| crystal | space group | case | method | remark | highest-frequency Γ mode without LO–TO splitting [1/cm] | lab value |
|---|---|---|---|---|---|---|
| ordered W0.25Mo0.75N | P2/m, No. 10 | - | PET-OMat-S (machine-learned potential) | without LO-TO splitting | 603 | - |
| Cs2Cd2Sb2SeS5 | Cm, No. 8 | - | PET-MAD-S 1.6 (machine-learned potential) | without LO-TO splitting | 303 | - |
| LaAu | Cmcm, No. 63 | at 2 GPa | r2SCAN | without LO-TO splitting | 127 | - |
| Cs3Cl2Br | Immm, No. 71 | - | WC | without LO-TO splitting | 115 | - |
| TaIrCo2 | P4/mmm, No. 123 | - | MACE-MPA-0 (machine-learned potential) | without LO-TO splitting | 212 | - |
| Sb2Te3 | R-3m, No. 166 | +1.5% uniaxial deformation along [11-20] | PET-OMAD-S+D3(BJ) (machine-learned potential) | without LO-TO splitting | 161 | unstrained Sb2Te3 (rhombohedral, R-3m): highest zone-centre phonon 165 cm⁻¹ (Raman spectroscopy) |
| cubic double perovskite ScPb2SbO6 | - | - | AM05 | without LO-TO splitting | 803 | - |
| NaAgO | I4/mmm, No. 139 | -2% uniaxial deformation along [001] | PBE | without LO-TO splitting | 479 | - |
| Li3Ag2F5 | Immm, No. 71 | - | PET-MAD-S 1.6 (machine-learned potential) | without LO-TO splitting | 540 | - |
| AlN | - | ε_biax = -1.5% in the (0001) plane | LDA | without LO-TO splitting | 747 | AlN (F-43m): highest zone-centre phonon 646 cm⁻¹ (film, infrared spectroscopic ellipsometry) |
| HgSrN | P42/mmc, No. 131 | - | PET-MAD-S 1.6 (machine-learned potential) | without LO-TO splitting | 516 | - |
| alpha-ZrNI | - | - | PBE+D3(BJ) | without LO-TO splitting | 628 | - |
| hexagonal H4NF | - | +2.25% shear deformation between [1-100] and [0001] | PBE | without LO-TO splitting | 3084 | unstrained H4NF (P63mc): highest zone-centre phonon 2876 cm⁻¹ (powder, Raman spectroscopy) |
| half-Heusler TiPtGe | F-43m, No. 216 | +2.4% [001] uniaxial strain, lateral dimensions fixed | PBE | without LO-TO splitting | 226 | - |
| ordered Si0.5Ge0.5 | Pmma, No. 51 | +2.4% uniaxial deformation along [001] | PET-MAD-S 1.6 (machine-learned potential) | without LO-TO splitting | 474 | Si0.5Ge0.5 (diamond-type random alloy, Fd-3m): highest zone-centre phonon 490 cm⁻¹ (film, 300 K, Raman scattering) |
| RuCo | Pm-3m, No. 221 | - | SevenNet-l3i5 (machine-learned potential) | without LO-TO splitting | 175 | - |